According to PET-MAD-S 1.6 (machine-learned potential), a 2D sheet of In2SeS (biaxial in-plane strain ε = +2.4%) (remark: without LO-TO splitting) has an ω_max(Γ) of 262 cm⁻¹. At the GGA-PBE level, SiC7 in P-43m (remark: without LO-TO splitting) shows an ω_max(Γ) of 1211 cm⁻¹. At the r²SCAN level, NaSnP in P63mc (+3% biaxial strain in the (10-10) plane) (remark: without LO-TO splitting) shows an ω_max(Γ) of 316 cm⁻¹. According to PET-OMat-S (machine-learned potential), rock-salt NbC in Fm-3m (remark: without LO-TO splitting) has an ω_max(Γ) of 476 cm⁻¹. In experiments on NbC (Fm-3m), the zone-centre TO phonon is 17 THz (zone-centre optical mode, TO and LO not distinguished). At the GGA-PBEsol level, InScO3 in P6_3/mmc (remark: without LO-TO splitting) shows an ω_max(Γ) of 634 cm⁻¹. According to rev-vdW-DF2, CdCl2 in R-3m (remark: without LO-TO splitting) has an ω_max(Γ) of 224 cm⁻¹. At the LDA level, AsI3 in P63 (on the lattice of PI3) (remark: without LO-TO splitting) shows an ω_max(Γ) of 195 cm⁻¹. Experiment gives unstrained AsI3 (R-3) a highest zone-centre phonon of 216 cm⁻¹ (solid-state vibrational spectra). At the PBEsol+D3 level, Ga2TeSe in R3m (under biaxial strain of -0.75% in the (0001) plane) (remark: without LO-TO splitting) shows an ω_max(Γ) of 307 cm⁻¹. At the CHGNet 0.3.0 (machine-learned potential) level, LuIn3 in Pm-3m (remark: without LO-TO splitting) shows an ω_max(Γ) of 60 cm⁻¹. According to GGA-PBE, TlGaSSe in R3m (remark: without LO-TO splitting) has an ω_max(Γ) of 243 cm⁻¹. According to PET-OMat-S (machine-learned potential), HfCrTaN3 in P3m1 (remark: without LO-TO splitting) has an ω_max(Γ) of 541 cm⁻¹. At the rev-vdW-DF2 level, S in P3221 (-0.75% biaxial strain in the (0001) plane) (remark: without LO-TO splitting) shows an ω_max(Γ) of 478 cm⁻¹. Measurements on unstrained S (orthorhombic (rhombic), Fddd) find a highest zone-centre phonon of 477 cm⁻¹ (100 K, Raman-active Ag internal mode, Raman scattering). According to GGA-PBEsol, Hf2SnO6 in Immm (remark: without LO-TO splitting) has an ω_max(Γ) of 658 cm⁻¹. At the PET-OMat-S (machine-learned potential) level, a 2D sheet of TaS2 (biaxial in-plane strain ε = -2%) (remark: without LO-TO splitting) shows an ω_max(Γ) of 399 cm⁻¹. At the GFN1-xTB (tight binding) level, Nb2WMoSe8 in Imm2 (remark: without LO-TO splitting) shows an ω_max(Γ) of 292 cm⁻¹. At the GGA-PBEsol level, rhombohedral LaGaO3 in R-3c (remark: without LO-TO splitting) shows an ω_max(Γ) of 695 cm⁻¹.